Simulation summary

With rVV10, we obtain for orthorhombic AlBN2 (space group Pmm2) (at 3 GPa) a mean atomic volume of 10.5 Å^3/atom. In the lab, ZrC (Fm-3m) shows a volume of 12.98 Å³/atom (298 K, diffraction). With DFT-LDA, we obtain for rock-salt zirconium monocarbide (space group Fm-3m) a mean atomic volume of 12.5 Å^3/atom. Calculations on orthorhombic NbTaP2 (space group Imm2) (Imm2-ordered, unlike-pair fraction 50%) with SevenNet-0 (machine-learned potential) yield a mean atomic volume of 16.1 Å^3/atom. Calculations on monoclinic AgLiSe (space group P21) (ε_biax = +1% in the (001) plane) with DFT (PBEsol) yield a mean atomic volume of 18.3 Å^3/atom. Calculations on monoclinic CuKH2O2 (space group C2) (at 5 GPa) with PW91 yield a mean atomic volume of 11.7 Å^3/atom. Experimentally, HgK4P2 (R-3m) has a volume of 35.78 Å³/atom (diffraction). With r2SCAN meta-GGA, we obtain for rhombohedral HgK4P2 (space group R-3m) a mean atomic volume of 35.7 Å^3/atom. Calculations on orthorhombic Mo3WS8 (space group Imm2) (ε_biax = -1.2% in the (010) plane) with MACE-MPA-0+D3(BJ) (machine-learned potential) yield a mean atomic volume of 17.5 Å^3/atom. With DFT-LDA, we obtain for AlGaO3 (space group R3c) (-0.5% uniaxial strain along [0001]) a mean atomic volume of 8.9 Å^3/atom. Measurements on Fe (Im-3m) find a volume of 11.78 Å³/atom (298 K, diffraction). With DFT (PBEsol), we obtain for cubic elemental iron (space group Im-3m) (Fmmm input geometry) a mean atomic volume of 11.0 Å^3/atom. Experiment gives unstrained AuTe2I (Pmma) a volume of 30.24 Å³/atom (diffraction). With DFT (PBE), we obtain for orthorhombic AuTe2I (space group Pmma) (ε_biax = +2.4% in the (001) plane) a mean atomic volume of 33.2 Å^3/atom. With MACE-MPA-0 (machine-learned potential), we obtain for orthorhombic Nb2TiHf2N5 (space group Immm) (ε_biax = +2.25% in the (010) plane) a mean atomic volume of 11.4 Å^3/atom. Calculations on EuGaAl3 (space group I-4m2) (+1% biaxial strain in the (001) plane) with SevenNet-l3i5 (machine-learned potential) yield a mean atomic volume of 21.7 Å^3/atom.